First-principles data

According to r²SCAN+rVV10, BaSr5As4 (C2/m) has a V/N of 33.3 Å³ per atom. At the r2SCAN level, Cu2PtSe4 (Imma) shows a V/N of 19.9 Å³ per atom. At the r2SCAN level, CrPt5As (P4/mmm) shows a V/N of 15.8 Å³ per atom. According to r2SCAN, Ta6FeGa (Pm-3) has a V/N of 16.8 Å³ per atom. At the r²SCAN+U level, CsCoCl3·2H2O (Pcca) shows a V/N of 16.6 Å³ per atom. According to r2SCAN, CaMnIrGe2 (I-4m2) has a V/N of 17.9 Å³ per atom. According to r²SCAN+rVV10, Tl2Te3 (C2/c) has a V/N of 33.4 Å³ per atom. In the lab, Tl2Te3 (Cc) shows a volume of 32.91 Å³/atom (diffraction). According to r2SCAN, Pd3In2S2 (R-3m) has a V/N of 19.0 Å³ per atom. At the r2SCAN level, CsNdNb2O7 (Pmc21) shows a V/N of 15.3 Å³ per atom. When CsNdNb2O7 (Pmc21) is measured, the volume is 15.13 Å³/atom (diffraction). At the r²SCAN+U level, Cu5Cr2O10 (P-1) shows a V/N of 11.9 Å³ per atom. At the r2SCAN level, Ni3Al15Ge4 (Im-3m) shows a V/N of 16.7 Å³ per atom. According to r²SCAN+U, Na3Ni(AsO4)(CO3) (P21/m) has a V/N of 11.9 Å³ per atom. According to r2SCAN, Cs2RbRuO4 (C2) has a V/N of 23.0 Å³ per atom. According to r2SCAN, La4Ge3Si (Pmm2) has a V/N of 26.7 Å³ per atom. At the r2SCAN level, Ni12SnB5 (Immm) shows a V/N of 9.6 Å³ per atom. At the r2SCAN level, Y3Mg3Ir2Pt (P-62m) shows a V/N of 20.7 Å³ per atom. According to r2SCAN, Ba4GaSn3 (Pmm2) has a V/N of 39.0 Å³ per atom. At the r2SCAN level, MgIn(BO3)2 (R-3) shows a V/N of 10.1 Å³ per atom. According to r2SCAN, K4AuBi (C2/c) has a V/N of 40.4 Å³ per atom. At the r²SCAN+rVV10 level, Ag3ThI2Br6 (C2/m) shows a V/N of 31.2 Å³ per atom. According to r²SCAN+rVV10, Mg3InBi (P-1) has a V/N of 24.1 Å³ per atom. According to r2SCAN, NiPt3Zn4 (I4/mmm) has a V/N of 13.6 Å³ per atom. At the r2SCAN level, Zn11GaSn (C2/m) shows a V/N of 15.9 Å³ per atom. At the r²SCAN+rVV10 level, Cs4K3NaCl8 (R-3m) shows a V/N of 34.2 Å³ per atom.